crystal, symmetry, case, method, remark, result, measured
copper monoxide, P4₂/mmc, biaxially strained by +1.5% in the (001) plane, PBE, -, strain normal to the (001) plane -1.023 %, -
LaGaIn2O6, R3, -, PBE, -, elastic constant C33 178.6 GPa; elastic constant C44 47.53 GPa; Poisson's ratio (Hill average) 0.327; longitudinal speed of sound in a polycrystal 5.471 km/s; transverse speed of sound in a polycrystal 2.772 km/s; elastic Debye temperature 392.2 K, -
Sc2BiNiO6, R3, -, PBEsol, -, magnetic moment 0.10 μB/atom, -
antiperovskite Sc₃InC, -, -, RPBE, -, calculated band gap 0.00 eV, -
Mg4 Se3 Te1, R3m, biaxially strained by -3% in the (0001) plane, PBE, -, "hole mass (harmonic mean over directions) 0.464 m_e; energy relative to the unstrained cell 12.84 meV/atom; mean in-plane stress, positive in tension -2.458 GPa", -
LaAu2, Imma, -, MACE-MPA-0 (machine-learned potential), -, volume 24.3 Å³/atom, -
Ag3 Cu1 Ni2 Sn2, Pm, +1% axial strain in the [001] direction, r2SCAN, -, lattice constant a 5.119 Å; lattice constant b 4.436 Å; lattice constant c 5.628 Å; density 9.644 g/cm³; mean distance to the nearest neighbour 2.673 Å; shortest distance from Cu to its first shell of neighbours 2.668 Å, -
WSSe, P-3m1, -2.4% uniaxial strain along [1-100], PBE+D3(BJ), -, lattice constant a 3.160 Å; lattice constant c 12.50 Å; density 8.930 g/cm³; mean distance to the nearest neighbour 2.434 Å; shortest distance from S to its first shell of neighbours 2.395 Å; longest distance from S to its first shell of neighbours 2.412 Å, -
Cu2 O2 Sr1, I4₁/amd, biaxially strained by +2% in the (001) plane, LDA, -, "energy relative to the unstrained cell 3.756 meV/atom; mean in-plane stress, positive in tension 2.116 GPa", -
Hf5 N7 Zr2, C2/m, under 3 GPa pressure, vdW-DF-cx, -, volume 11.5 Å³/atom, -
Ge1 Si14 Sn1, P4̄2m, -, optB86b-vdW, -, electron effective mass 0.27 m_e, -
rock-salt zirconium(III) nitride, -, -, LAK, -, density of states within about 0.2 eV of the Fermi level 0.334 states/eV per atom; mean Fermi velocity 10.22 10⁵ m/s; shear modulus (Hill average) 152.3 GPa; Young's modulus (Hill average) 380.0 GPa; elastic constant C11 527.3 GPa; elastic constant C12 112.5 GPa, "shear modulus = 153 GPa (rock salt, average shear modulus), Young's modulus = 510 GPa (fcc), C11 = 471 GPa (rock salt), C12 = 88 GPa (rock salt)"
indium(II) telluride, P6̄m2, -, PET-OMat-S+D3(BJ) (machine-learned potential), without LO-TO splitting, highest zone-center phonon 201 cm-1, -
Sr2SnTiO6, P4/mmm, at 3 GPa, LAK, -, calculated band gap 3.56 eV, -
Al1 N2 Sc1, C2/m, -, MACE-MPA-0+D3(BJ) (machine-learned potential), -, volume 9.9 Å³/atom, -
fluorite-type magnesium difluoride, Fm3̄m, under 16 GPa pressure, PBE+D4, -, volume 9.3 Å³/atom, MgF2 (P42/mnm) at ambient pressure: volume = 10.73 Å³/atom (diffraction)